Relaxed structures from a DFT study of Nb on Si's site in Si (Fd-3m)

They can include metastable forms and reference structures, such as a clean host or a free molecule. Learned potentials proposed many of the starting structures, and made any amorphous part.

A periodic cell (NbSi53, charge -1, atomic moments summing to 1.1 μB), relaxed in r2SCAN with forces of up to 0.16 eV/Å left:
54
Lattice="8.1665 -8.1665 0 8.1665 0 8.1665 0 -8.1665 8.1665" pbc="T T T"
Nb 8.15 -8.189 1.428
Si 7.472 -5.906 2.059
Si 4.758 -3.41 2.059
Si 2.264 -0.701 2.065
Si 8.96 -10.209 3.398
Si 6.128 -7.368 3.394
Si 3.396 -4.771 3.439
Si 7.553 -8.778 4.69
Si 10.248 -6.086 4.729
Si 4.682 -6.162 4.844
Si 2.006 -3.486 4.847
Si 7.481 -3.398 4.774
Si 4.77 -0.685 4.773
Si 6.179 -10.151 6.053
Si 11.568 -10.233 6.127
Si 8.889 -7.443 6.1
Si 6.098 -4.766 6.127
Si 8.853 -13.069 6.255
Si 3.263 -7.477 6.254
Si 7.51 -0.656 7.289
Si 7.505 -11.539 7.433
Si 4.79 -8.826 7.433
Si 12.966 -6.085 7.438
Si 10.248 -3.368 7.438
Si 10.23 -8.828 7.463
Si 7.504 -6.103 7.463
Si 4.689 -3.477 7.508
Si 1.674 -6.489 7.821
Si 14.315 -10.183 8.686
Si 11.432 -13.066 8.805
Si 6.111 -12.849 8.815
Si 3.484 -10.224 8.817
Si 8.861 -10.191 8.828
Si 6.141 -7.472 8.828
Si 11.602 -7.442 8.806
Si 8.889 -4.731 8.807
Si 13.012 -8.787 10.121
Si 7.543 -3.321 10.122
Si 10.25 -11.546 10.17
Si 7.498 -8.835 10.192
Si 4.785 -6.084 10.171
Si 10.23 -6.102 10.182
Si 14.343 -12.864 11.497
Si 11.636 -10.154 11.496
Si 8.865 -7.467 11.549
Si 11.656 -15.618 11.591
Si 8.883 -12.844 11.589
Si 6.134 -10.199 11.569
Si 12.981 -11.517 12.862
Si 10.256 -8.829 12.884
Si 7.501 -6.077 12.883
Si 14.295 -15.617 14.215
Si 11.618 -12.881 14.244
Si 8.883 -10.205 14.215

A periodic cell (NbSi53, atomic moments summing to 0.6 μB), relaxed in r2SCAN with forces of up to 0.19 eV/Å left:
54
Lattice="8.1665 -8.1665 0 8.1665 0 8.1665 0 -8.1665 8.1665" pbc="T T T"
Si 4.747 -3.419 2.026
Si 7.334 -6.004 2.151
Si 2.185 -0.837 2.17
Si 3.39 -4.778 3.41
Si 8.834 -10.249 3.462
Si 6.082 -7.497 3.455
Si 7.482 -8.847 4.781
Si 4.725 -6.145 4.792
Si 10.189 -6.147 4.762
Si 2.031 -3.438 4.792
Si 7.479 -3.418 4.75
Si 4.769 -0.69 4.763
Si 8.829 -12.95 6.126
Si 6.11 -10.221 6.119
Si 11.569 -10.218 6.127
Si 3.378 -7.509 6.122
Si 8.842 -7.495 6.147
Si 6.112 -4.773 6.125
Si 7.467 -0.716 7.32
Si 1.985 -6.186 7.438
Si 7.48 -11.573 7.473
Si 4.756 -8.854 7.474
Si 10.206 -8.867 7.488
Si 7.466 -6.134 7.486
Si 12.912 -6.147 7.468
Si 4.76 -3.411 7.488
Si 10.184 -3.428 7.466
Si 11.539 -12.968 8.814
Si 6.086 -12.924 8.809
Si 3.406 -10.251 8.806
Si 8.838 -10.224 8.849
Si 14.316 -10.193 8.828
Si 11.56 -7.496 8.849
Si 8.837 -4.779 8.846
Si 6.11 -7.5 8.851
Nb 8.77 -15.76 9.048
Si 10.206 -11.59 10.188
Si 7.474 -8.863 10.2
Si 12.942 -8.845 10.192
Si 4.747 -6.133 10.194
Si 10.199 -6.134 10.205
Si 7.495 -3.397 10.196
Si 14.283 -12.928 11.546
Si 11.576 -10.223 11.542
Si 11.591 -15.651 11.602
Si 8.853 -12.925 11.584
Si 6.114 -10.225 11.561
Si 8.835 -7.499 11.56
Si 12.92 -11.584 12.915
Si 10.213 -8.865 12.893
Si 7.476 -6.121 12.899
Si 8.858 -10.247 14.237
Si 14.271 -15.642 14.253
Si 11.554 -12.947 14.281

A periodic cell (NbSi127, atomic moments summing to 0.6 μB), relaxed in r2SCAN with forces of up to 0.10 eV/Å left:
128
Lattice="10.8887 -10.8887 0 10.8887 0 10.8887 0 -10.8887 10.8887" pbc="T T T"
Si 7.475 -6.116 2.044
Si 4.772 -3.414 2.045
Si 10.092 -8.716 2.152
Si 2.17 -0.799 2.154
Si 8.82 -10.202 3.45
Si 6.125 -7.487 3.412
Si 3.403 -4.765 3.413
Si 11.576 -12.959 3.451
Si 10.215 -11.563 4.778
Si 7.466 -8.845 4.798
Si 12.929 -8.849 4.776
Si 4.764 -6.126 4.772
Si 10.207 -6.106 4.79
Si 2.044 -3.424 4.799
Si 7.486 -3.404 4.764
Si 4.782 -0.682 4.789
Si 11.566 -15.659 6.14
Si 8.848 -12.928 6.128
Si 14.297 -12.933 6.14
Si 6.118 -10.212 6.138
Si 11.572 -10.206 6.142
Si 3.399 -7.489 6.13
Si 8.844 -7.48 6.139
Si 6.126 -4.763 6.132
Si 10.206 -14.29 7.49
Si 7.486 -11.571 7.489
Si 12.936 -11.57 7.496
Si 4.764 -8.853 7.481
Si 10.208 -8.842 7.494
Si 15.657 -8.845 7.485
Si 2.036 -6.124 7.482
Si 7.48 -6.122 7.499
Si 12.934 -6.123 7.484
Si 4.767 -3.408 7.5
Si 10.211 -3.415 7.465
Si 7.476 -0.679 7.466
Si 11.562 -18.364 8.829
Si 8.843 -15.65 8.849
Si 6.126 -12.933 8.849
Si 17.021 -12.925 8.85
Si 3.412 -10.216 8.829
Si 8.852 -4.758 8.849
Si 14.287 -15.662 8.854
Si 11.569 -12.931 8.852
Si 8.847 -10.208 8.851
Si 14.296 -10.203 8.851
Si 6.114 -7.491 8.853
Si 11.574 -7.482 8.85
Si 2.044 -8.842 10.147
Si 10.169 -0.724 10.07
Si 10.212 -17.007 10.202
Si 7.482 -14.294 10.212
Si 12.932 -14.291 10.209
Si 4.769 -11.564 10.203
Si 10.208 -11.569 10.211
Si 15.655 -11.568 10.208
Si 18.37 -8.853 10.201
Si 7.486 -8.845 10.208
Si 12.934 -8.843 10.211
Si 4.757 -6.131 10.218
Si 10.209 -6.123 10.207
Si 15.658 -6.121 10.206
Si 7.494 -3.396 10.212
Si 12.926 -3.41 10.201
Si 8.817 -18.347 11.547
Si 3.43 -12.959 11.548
Si 14.276 -18.389 11.573
Si 6.123 -15.654 11.577
Si 11.572 -15.655 11.57
Si 17.016 -15.652 11.574
Si 8.845 -12.933 11.572
Si 14.295 -12.93 11.571
Si 19.753 -12.916 11.571
Si 6.124 -10.206 11.571
Si 11.57 -10.206 11.57
Si 17.013 -10.206 11.571
Si 8.847 -7.482 11.571
Si 14.297 -7.479 11.571
Si 11.571 -4.765 11.571
Nb 11.517 -21.148 11.698
Si 12.928 -17.015 12.931
Si 10.209 -14.294 12.927
Si 15.658 -14.288 12.931
Si 7.484 -11.568 12.928
Si 12.932 -11.569 12.928
Si 18.385 -11.554 12.929
Si 4.761 -8.851 12.931
Si 10.208 -8.845 12.928
Si 15.655 -8.842 12.931
Si 7.49 -6.121 12.933
Si 12.934 -6.122 12.932
Si 10.224 -3.394 12.931
Si 14.325 -21.093 14.335
Si 17.013 -18.374 14.288
Si 11.574 -18.34 14.335
Si 8.85 -15.652 14.294
Si 14.294 -15.653 14.287
Si 19.743 -15.643 14.288
Si 6.126 -12.928 14.295
Si 11.57 -12.932 14.288
Si 17.024 -12.924 14.287
Si 8.846 -10.207 14.289
Si 14.294 -10.207 14.289
Si 11.57 -7.483 14.29
Si 15.653 -17.013 15.649
Si 12.931 -14.295 15.646
Si 18.379 -14.287 15.649
Si 10.21 -11.568 15.645
Si 15.659 -11.566 15.646
Si 7.483 -8.847 15.647
Si 12.931 -8.846 15.648
Si 10.213 -6.117 15.648
Si 17.016 -21.095 17.016
Si 14.294 -18.374 17.016
Si 19.734 -18.368 17
Si 11.573 -15.651 17.015
Si 17.016 -15.651 17.01
Si 8.849 -12.929 17.008
Si 14.298 -12.933 16.999
Si 11.57 -10.208 17.006
Si 18.377 -17.012 18.369
Si 15.654 -14.29 18.368
Si 12.94 -11.572 18.354
Si 10.206 -8.837 18.354
Si 19.709 -21.083 19.69
Si 17.015 -18.372 19.735
Si 14.295 -15.652 19.734
Si 11.585 -12.961 19.689

A periodic cell (NbSi53, atomic moments summing to 0.6 μB), relaxed in r2SCAN with forces of up to 0.34 eV/Å left:
54
Lattice="8.1665 -8.1665 0 8.1665 0 8.1665 0 -8.1665 8.1665" pbc="T T T"
Si 4.785 -3.4 2
Si 7.383 -5.99 2.121
Si 2.201 -0.814 2.134
Si 8.862 -10.234 3.4
Si 6.128 -7.49 3.395
Si 3.42 -4.768 3.37
Si 7.508 -8.846 4.735
Si 4.78 -6.132 4.732
Si 10.223 -6.132 4.75
Si 2.056 -3.411 4.737
Si 7.511 -3.388 4.75
Si 4.804 -0.676 4.754
Si 8.854 -12.926 6.058
Si 6.138 -10.213 6.086
Si 11.588 -10.209 6.1
Si 3.43 -7.498 6.053
Si 8.863 -7.492 6.108
Si 6.145 -4.767 6.098
Si 2.083 -6.105 7.312
Si 7.51 -11.572 7.435
Si 4.781 -8.843 7.436
Si 12.951 -6.133 7.448
Si 10.222 -3.407 7.447
Si 7.514 -0.679 7.362
Si 10.227 -8.853 7.458
Si 7.5 -6.128 7.458
Si 4.782 -3.408 7.454
Si 11.567 -12.955 8.792
Si 6.126 -12.908 8.792
Si 3.442 -10.227 8.79
Si 8.861 -10.218 8.812
Si 14.329 -10.195 8.792
Si 6.135 -7.494 8.813
Si 11.592 -7.49 8.816
Si 8.864 -4.765 8.816
Nb 8.892 -15.638 8.979
Si 10.219 -11.586 10.16
Si 7.501 -8.853 10.165
Si 12.965 -8.848 10.161
Si 4.768 -6.137 10.162
Si 10.228 -6.127 10.167
Si 7.507 -3.393 10.163
Si 14.299 -12.928 11.513
Si 6.149 -10.206 11.544
Si 11.594 -10.22 11.509
Si 8.865 -7.492 11.524
Si 11.618 -15.649 11.589
Si 8.873 -12.905 11.583
Si 12.943 -11.576 12.884
Si 10.236 -8.861 12.862
Si 7.496 -6.12 12.863
Si 14.315 -15.637 14.246
Si 8.884 -10.211 14.243
Si 11.589 -12.933 14.268

A periodic cell (NbSi127, atomic moments summing to 0.6 μB), relaxed in r2SCAN:
128
Lattice="10.8887 -10.8887 0 10.8887 0 10.8887 0 -10.8887 10.8887" pbc="T T T"
Si 7.48 -6.114 2.043
Si 4.773 -3.41 2.043
Si 10.091 -8.721 2.152
Si 2.163 -0.803 2.154
Si 11.57 -12.963 3.449
Si 8.819 -10.206 3.445
Si 6.126 -7.487 3.406
Si 3.402 -4.764 3.406
Si 10.213 -11.565 4.774
Si 7.47 -8.844 4.79
Si 12.927 -8.848 4.777
Si 4.766 -6.124 4.764
Si 10.206 -6.103 4.791
Si 2.046 -3.422 4.792
Si 7.487 -3.401 4.766
Si 4.782 -0.681 4.79
Si 11.57 -15.657 6.131
Si 8.848 -12.93 6.127
Si 14.295 -12.932 6.139
Si 6.121 -10.207 6.13
Si 11.569 -10.208 6.139
Si 3.401 -7.487 6.12
Si 8.845 -7.481 6.138
Si 6.125 -4.763 6.129
Si 10.208 -14.292 7.484
Si 7.485 -11.569 7.484
Si 12.932 -11.569 7.494
Si 4.77 -8.847 7.473
Si 10.207 -8.844 7.494
Si 15.654 -8.844 7.487
Si 2.041 -6.118 7.473
Si 7.484 -6.119 7.496
Si 12.934 -6.123 7.486
Si 4.77 -3.404 7.496
Si 10.213 -3.408 7.472
Si 7.481 -0.675 7.472
Si 11.561 -18.354 8.813
Si 14.288 -15.656 8.849
Si 8.845 -15.65 8.846
Si 6.126 -12.931 8.845
Si 11.567 -12.931 8.85
Si 3.422 -10.216 8.814
Si 8.845 -10.21 8.85
Si 6.12 -7.489 8.849
Si 17.022 -12.923 8.851
Si 14.295 -10.205 8.851
Si 11.572 -7.483 8.851
Si 8.853 -4.756 8.851
Si 2.07 -8.817 10.11
Si 10.183 -0.707 10.109
Si 10.216 -17.005 10.199
Si 7.482 -14.293 10.206
Si 12.931 -14.29 10.207
Si 4.77 -11.561 10.2
Si 10.206 -11.57 10.21
Si 15.655 -11.568 10.209
Si 18.37 -8.851 10.201
Si 7.486 -8.846 10.207
Si 12.933 -8.844 10.21
Si 4.759 -6.128 10.21
Si 10.209 -6.123 10.208
Si 15.658 -6.119 10.21
Si 7.492 -3.397 10.212
Si 12.926 -3.409 10.2
Si 8.822 -18.346 11.544
Si 3.43 -12.956 11.544
Si 14.281 -18.383 11.57
Si 6.127 -15.65 11.576
Si 11.57 -15.651 11.569
Si 17.014 -15.652 11.57
Si 8.843 -12.933 11.57
Si 14.294 -12.931 11.57
Si 19.749 -12.919 11.569
Si 6.125 -10.207 11.569
Si 11.569 -10.208 11.569
Si 17.017 -10.209 11.571
Si 8.846 -7.483 11.57
Si 14.296 -7.482 11.57
Si 11.568 -4.761 11.571
Nb 11.571 -21.096 11.69
Si 12.924 -17.015 12.929
Si 10.208 -14.291 12.928
Si 15.654 -14.292 12.929
Si 7.485 -11.569 12.928
Si 12.931 -11.569 12.927
Si 18.383 -11.561 12.93
Si 4.759 -8.854 12.928
Si 10.207 -8.846 12.927
Si 15.656 -8.845 12.927
Si 7.484 -6.124 12.93
Si 12.932 -6.122 12.927
Si 10.215 -3.396 12.931
Si 14.321 -21.093 14.334
Si 17.009 -18.377 14.288
Si 11.572 -18.34 14.336
Si 14.29 -15.655 14.287
Si 8.849 -15.648 14.295
Si 19.738 -15.649 14.287
Si 6.127 -12.928 14.295
Si 11.569 -12.93 14.289
Si 17.018 -12.927 14.286
Si 8.846 -10.208 14.289
Si 14.294 -10.208 14.288
Si 11.569 -7.483 14.287
Si 15.652 -17.013 15.648
Si 12.93 -14.294 15.646
Si 18.378 -14.288 15.646
Si 10.21 -11.567 15.648
Si 15.659 -11.566 15.646
Si 7.482 -8.848 15.647
Si 12.93 -8.847 15.644
Si 10.211 -6.119 15.647
Si 17.016 -21.093 17.02
Si 14.293 -18.373 17.015
Si 19.731 -18.368 17
Si 17.015 -15.651 17.008
Si 11.574 -15.648 17.02
Si 8.85 -12.927 17.012
Si 14.298 -12.934 17
Si 11.571 -10.207 17.008
Si 18.374 -17.012 18.369
Si 15.654 -14.291 18.369
Si 12.938 -11.574 18.354
Si 10.203 -8.839 18.354
Si 19.718 -21.084 19.705
Si 17.014 -18.37 19.737
Si 14.296 -15.653 19.736
Si 11.582 -12.949 19.704

A periodic cell (NbSi53, net moment 1 μB), relaxed in HSE06 with forces of up to 0.13 eV/Å left:
54
Lattice="8.1665 -8.1665 0 8.1665 0 8.1665 0 -8.1665 8.1665" pbc="T T T"
Si 4.761 -3.404 2.027
Si 7.357 -5.966 2.153
Si 2.19 -0.815 2.156
Si 8.849 -10.238 3.445
Si 6.103 -7.482 3.442
Si 3.404 -4.763 3.412
Si 7.498 -8.837 4.769
Si 4.742 -6.132 4.786
Si 10.206 -6.127 4.765
Si 2.034 -3.428 4.791
Si 7.494 -3.39 4.765
Si 4.773 -0.672 4.763
Si 8.84 -12.951 6.128
Si 6.127 -10.204 6.117
Si 11.579 -10.213 6.124
Si 3.383 -7.488 6.126
Si 8.852 -7.48 6.14
Si 6.12 -4.754 6.123
Si 7.497 -0.671 7.34
Si 7.499 -11.561 7.464
Si 10.219 -8.852 7.479
Si 4.769 -8.832 7.464
Si 1.974 -6.189 7.455
Si 7.481 -6.114 7.479
Si 12.925 -6.131 7.464
Si 4.766 -3.401 7.491
Si 10.202 -3.409 7.465
Si 11.537 -12.962 8.808
Si 6.1 -12.903 8.802
Si 3.427 -10.231 8.804
Si 8.849 -10.207 8.844
Si 14.325 -10.174 8.812
Si 6.125 -7.483 8.844
Si 11.573 -7.483 8.843
Si 8.851 -4.761 8.845
Nb 8.764 -15.735 9.086
Si 10.219 -11.574 10.181
Si 7.486 -8.846 10.197
Si 12.956 -8.832 10.185
Si 4.755 -6.117 10.182
Si 10.217 -6.118 10.199
Si 7.498 -3.38 10.185
Si 14.293 -12.918 11.537
Si 11.585 -10.204 11.537
Si 11.601 -15.633 11.595
Si 8.87 -12.893 11.597
Si 6.125 -10.207 11.566
Si 8.849 -7.482 11.556
Si 12.937 -11.563 12.905
Si 10.227 -8.845 12.893
Si 7.485 -6.108 12.894
Si 14.283 -15.629 14.252
Si 11.575 -12.924 14.279
Si 8.875 -10.214 14.252

A periodic cell (NbSi53, net moment 1 μB), relaxed in DD-RSH-CAM with forces of up to 0.14 eV/Å left:
54
Lattice="8.1665 -8.1665 0 8.1665 0 8.1665 0 -8.1665 8.1665" pbc="T T T"
Si 4.761 -3.404 2.026
Si 7.358 -5.964 2.151
Si 2.191 -0.815 2.155
Si 8.848 -10.237 3.445
Si 6.105 -7.482 3.441
Si 3.404 -4.763 3.412
Si 7.499 -8.836 4.769
Si 4.742 -6.133 4.786
Si 10.205 -6.127 4.765
Si 2.033 -3.429 4.791
Si 7.494 -3.389 4.765
Si 4.773 -0.672 4.763
Si 8.841 -12.953 6.13
Si 6.127 -10.204 6.117
Si 11.578 -10.212 6.123
Si 3.381 -7.487 6.129
Si 8.852 -7.481 6.141
Si 6.121 -4.755 6.123
Si 7.503 -0.665 7.341
Si 7.499 -11.56 7.462
Si 10.219 -8.852 7.479
Si 4.77 -8.832 7.463
Si 1.965 -6.199 7.46
Si 7.481 -6.113 7.479
Si 12.924 -6.132 7.464
Si 4.766 -3.401 7.491
Si 10.202 -3.41 7.464
Si 11.535 -12.964 8.805
Si 6.1 -12.902 8.8
Si 3.428 -10.231 8.801
Si 8.85 -10.207 8.844
Si 14.328 -10.172 8.81
Si 6.125 -7.483 8.844
Si 11.573 -7.483 8.844
Si 8.85 -4.761 8.845
Nb 8.76 -15.74 9.096
Si 10.221 -11.574 10.18
Si 7.486 -8.846 10.197
Si 12.957 -8.832 10.185
Si 4.755 -6.116 10.18
Si 10.216 -6.118 10.199
Si 7.498 -3.379 10.184
Si 14.293 -12.917 11.537
Si 11.586 -10.204 11.537
Si 11.601 -15.631 11.595
Si 8.872 -12.893 11.597
Si 6.125 -10.207 11.566
Si 8.849 -7.483 11.557
Si 12.937 -11.563 12.905
Si 10.228 -8.844 12.892
Si 7.485 -6.107 12.893
Si 14.284 -15.628 14.252
Si 11.575 -12.925 14.279
Si 8.876 -10.214 14.252
